Within revPBE, the (101) face of BaZn₂P₂ (I4/mmm, tetragonal) (7.6 Å slab) is found to have an ionization potential of 4.47 eV. Experimentally, BaZn2P2 (I4/mmm) has an ionisation energy of 4.9 eV (powder, photoelectron yield spectroscopy).
The (100) face of NaZnSb (P4/nmm, tetragonal) (8.8 Å slab) was studied in PBEsol, where its ionization potential equals 3.39 eV.
A sheet of 3R-MoTe2 (R3m) (3 layers) was studied in rVV10 (remark: doubtful), where its ionization potential equals 4.94 eV. Experiment gives MoTe2 (P63/mmc) an ionisation energy of 4.9 eV ((0001) face, photoemission).
Within PBE, the (112̄0) face of Ge₃Si (P3m1, trigonal) (hydrogen-terminated film, 9.9 Å thick) is found to have an ionization potential of 4.53 eV.
Within SCAN, the (112̄0) face of Ga₂AsSb (P3m1, trigonal) (10.6 Å slab) is found to have an ionization potential of 4.95 eV.
The (11-20) surface of Na3YCl6 (R-3) (10.5 Å film) was studied in PBEsol, where its ionization potential equals 7.00 eV.
The (101̄0) face of LaScO₃ (P6₃/mmc, hexagonal) (12.9 Å slab) was studied in PBEsol, where its ionization potential equals 5.34 eV.
Within HSE06, a 2D sheet of InAlSe₂ is found to have an ionization potential of 5.79 eV.
Within HSE06@PBE, a sheet of BiBr3 (C2/m) (1 layer) is found to have an ionization potential of 7.71 eV.
Within rev-vdW-DF2, the (010) face of InGa₂N₃ (Imm2, orthorhombic) (10.0 Å slab) is found to have an ionization potential of 6.08 eV.
The (001) face of Ta₂O₅ (C2/m, monoclinic) (10.3 Å slab) was studied in LDA, where its ionization potential equals 6.57 eV.
The (11-20) surface of Al3AsSb2 (P3m1) (4.2 Å film) was studied in HSE06, where its ionization potential equals 5.74 eV.
The (110) face of AlN (F4̄3m, cubic) (12.4 Å slab) was studied in PBEsol, where its ionization potential equals 5.72 eV. Experiment gives AlN (P63mc) an ionisation energy of 9.5 eV (air-exposed epitaxial film, unchanged after sputter and anneal, synchrotron ARUPS).
Within PBE, the (11-20) surface of In2GaSbAs2 (P3m1) (4.4 Å film) is found to have an ionization potential of 5.02 eV.
Within vdW-DF-C09, a 2D sheet of Bi₂Te₃ (R3̄m, rhombohedral) (number of layers: 2) is found to have an ionization potential of 5.01 eV. Experimentally, Bi2Te3 (R-3m) has an ionisation energy of 5.3 eV (photoemission threshold).
Within PBE, the (001) face of α-cristobalite GeO₂ (P4₁2₁2, tetragonal) (11.0 Å slab) is found to have an ionization potential of 8.08 eV.
Within PBE+D3(BJ), the (112̄0) face of La₂O₂Se (P3̄m1, trigonal) (4.0 Å slab) is found to have an ionization potential of 4.40 eV.
The (11-20) surface of PbCdTe2 (R-3m) (4.4 Å film) was studied in optB86b-vdW, where its ionization potential equals 5.00 eV.
Within PBE+D3(BJ), a 2D sheet of 2H-SnS₂ (number of layers: 4) is found to have an ionization potential of 6.62 eV. As measured, SnS2 (P-3m1) has an ionisation energy of 6.44 eV (single crystal, 300 K, slight surface contamination, possible band bending, XPS).
The (110) surface of CaMgGe (F-43m) (14.4 Å film) was studied in r2SCAN, where its ionization potential equals 3.72 eV.
The (110) face of MgV₂O₆ (C2/m, monoclinic) (9.8 Å slab) was studied in LDA+U, where its ionization potential equals 7.51 eV.
A (112̄0)-oriented film of MgZnSe₂ (around 8 Å thick, {110} surface in the parent cubic setting, substitutional Te on the outermost Se sites) was studied in PBE, where its ionization potential equals 5.76 eV.
The (112̄0) face of norsethite BaMgC₂O₆ (R3̄m, rhombohedral) (5.1 Å slab) was studied in r2SCAN, where its ionization potential equals 6.73 eV.
Within r2SCAN+D3(BJ), a 2D sheet of Al₂TeSe (R3m, rhombohedral) (number of layers: 3) (remark: doubtful) is found to have an ionization potential of 5.53 eV.